Simulation summary

Within r2SCAN meta-GGA, Ga$_2$PtNiTi$_2$ [P$\bar{6}$m2] is found to have a field gradient Vzz (Pt) of 26.5 ×10²¹ V/m² and a field gradient's asymmetry (Pt) of 0.01.
Within r2SCAN meta-GGA, CaH$_2$P$_2$O$_7$ [C2/c] (at 600 K) is found to have a lattice thermal conductivity within one 100 nm grain (a) of 2.1 W/(m K), a lattice thermal conductivity within one 100 nm grain (b) of 2.1 W/(m K) and a lattice thermal conductivity within one 100 nm grain (c) of 1.7 W/(m K).
In$_4$PtYb [Cmcm] was studied in r2SCAN meta-GGA, where its field gradient Vzz (Pt) equals 5.64 ×10²¹ V/m² and its field gradient's asymmetry (Pt) equals 0.00.
Within r2SCAN meta-GGA, Al$_2$InLa$_5$ [I4/mcm] is found to have a field gradient Vzz (In) of -0.32 ×10²¹ V/m², a quadrupole coupling size (In) of 6.02 MHz, a highest NQR line (In) of 1.00 MHz, a field gradient Vzz (Al) of 0.37 ×10²¹ V/m², a field gradient's asymmetry (Al) of 0.19 and a quadrupole coupling size (Al) of 1.30 MHz.
α-GeTe [R3m] was studied in RPBE, where its isotropic shear modulus equals 17.4 GPa, its isotropic Young's modulus equals 41.9 GPa, its isotropic Poisson's ratio equals 0.202, its elastic constant C11 equals 73.6 GPa, its elastic constant C12 equals 16.3 GPa and its elastic constant C13 equals 12.7 GPa. When GeTe (R3m) is measured, the shear modulus is 20 GPa (resonant ultrasound spectroscopy at room temperature), the Young's modulus is 50.9 GPa (resonant ultrasound spectroscopy at room temperature) and the Poisson's ratio is 0.27 (resonant ultrasound spectroscopy at room temperature).
Within r2SCAN + SOC, FeRb$_3$O$_3$ [C2/m] is found to have an orbital moments (spins along [2 0 −1], Fe) of 0.017 μB and an orbital moments (spins along [0.58 0 1], Fe) of 0.017 μB.
The 193Ir Mössbauer spectrum of IrCu$_3$La$_6$Sr$_2$O$_{16}$ [C2/m] was studied in r2SCAN meta-GGA, where its quadrupole splitting (Ir) equals -2.98 mm/s, its field gradient Vzz (Ir) equals -18.9 ×10²¹ V/m² and its field gradient's asymmetry (Ir) equals 0.34.
IrSr$_6$Ba$_8$ [R$\bar{3}$] was studied in r2SCAN meta-GGA, where its quadrupole coupling size (Ir) equals 97.1 MHz and its highest NQR line (Ir) equals 48.5 MHz.
Within r2SCAN meta-GGA, Ca$_5$Si$_2$Bi [I4/mcm] is found to have a net moment of 0.00 μB/atom.
V7Fe [I4/mmm] was studied in r2SCAN meta-GGA, where its mean spins with what they induce (Fe) equals 1.34 μB.
Pt$_4$Ni$_3$Ti [I4/mmm] was studied in r2SCAN meta-GGA, where its field gradient Vzz (Pt) equals 10.6 ×10²¹ V/m² and its field gradient's asymmetry (Pt) equals 0.24.
Within r2SCAN + SOC, V2PdPt9 [P4/mmm] is found to have a magnetic anisotropy constant of 2.90 MJ/m³ and a magnetic anisotropy energy of 1.6 meV per magnetic atom.
C$_{14}$H$_{19}$NO$_5$ [P$\bar{1}$] was studied in r2SCAN+rVV10, where its mean Bader charge (H) equals 0.06 e.
Within r2SCAN shifted to the HSE06 gap, VFeTlS$_3$ [P2$_1$/m] is found to have a refractive index at 589 nm (at 12° from a) of 3.00, a refractive index at 589 nm (at 12° from c) of 3.90 and a refractive index at 589 nm (along b) of 3.84.
Ga$_4$Mn$_3$LaO$_{12}$ [Im$\bar{3}$] (at 300 K) was studied in r2SCAN+U, where its frequency below which heat is carried in 100 nm grains (50%) equals 91 cm-1 and its frequency below which heat is carried in 100 nm grains (90%) equals 240 cm-1.
Within r2SCAN meta-GGA, Ba6NiRh [R-3] is found to have a quadrupole coupling size (Ni) of 1.51 MHz, a highest NQR line (Ni) of 0.756 MHz and a field gradient Vzz (Rh) of -0.18 ×10²¹ V/m².